With HSE06@PBE, we obtain for Ga3AlB2N6 (Amm2) (at 0.5 GPa) a calculated energy band gap of 3.33 eV.
Calculations on Ba3MnRhO6 (C2/c) with PBE+U yield an a-axis length of 9.692 Å, a lattice parameter b of 10.19 Å, a lattice constant c of 6.974 Å and an angle β between the conventional lattice vectors a and c of 94.70 degrees.
Calculations on zinc-blende GaSb (+3% uniaxial strain along [001]) with MACE-MPA-0 (machine-learned potential) yield an E_strained − E_unstrained of 3.538 meV atom⁻¹ and an axial stress under uniaxial loading (tensile positive) of 1.315 GPa.
Calculations on a sheet of VReSe2S2 (-1% uniaxial strain in its plane, at right angles to a shortest lattice vector) with DFT-PBE yield an in-plane strain perpendicular to the loading direction of 0.237 %.
With DFT-PBE, we obtain for CdCuCo4O8 (F-43m) an atomic volume of 10.2 Å³ per atom.
Calculations on WMoS2Se2 (P3m1) with DFT (LDA) yield a calculated energy band gap of 0.67 eV. Experimentally, WMoS2Se2 (alloy, P63/mmc) has an optical gap of 1.74 eV (nanostructure, UV-Vis absorbance).
Calculations on tetragonal TlInTe2 (+1.5% shear strain between [100] and [001]) with HSE06@PBE yield a calculated minimum direct band gap of 1.142 eV.
With DFT-PBE, we obtain for Pb2Sn4S3Se3 (#10) (-0.8% biaxial strain in the (001) plane) a calculated energy band gap of 0.00 eV.
With GFN1-xTB (tight binding), we obtain for WSSe (P-6m2) (-3% biaxial strain in the (0001) plane, other dimensions held) a harmonic mean of the directional hole effective masses of 1.425 m₀, an E_strained − E_unstrained of 23.41 meV atom⁻¹ and an avg. in-plane stress (+ = tension) of -7.561 GPa.
With PBE+U, we obtain for CsRbCrO3 (#64) a maximum local spin moment of 1.920 μB.
Calculations on La2PtO4 (#139) with DFT-PBEsol yield an E_form of -2.29 eV per atom.
Calculations on B2 MgAg (Pm-3m) with PET-OMat-S (machine-learned potential) (remark: without LO-TO splitting) yield a highest phonon wavenumber at q = 0 (without LO–TO splitting) of 194 cm⁻¹.
With r2SCAN+SOC, we obtain for CrMoN2 (#164) (+3% biaxial strain in the (0001) plane) (remark: doubtful) an average DOS within approximately ±0.2 eV of the Fermi level of 0.711 states/eV per atom and an average Fermi velocity of 4.061 10⁵ m/s.
With rVV10, we obtain for NiAs-type SnCu (#194) an E_form of -0.01 eV per atom.
Calculations on PbSc2TiO6 (#155) with DFT-PBE yield an atomic volume of 13.1 Å³ per atom.
Calculations on Sn4GeC3 (#215) with revTPSS (remark: doubtful: it includes the strain energy of another functional's geometry) yield an E_form of 0.69 eV per atom.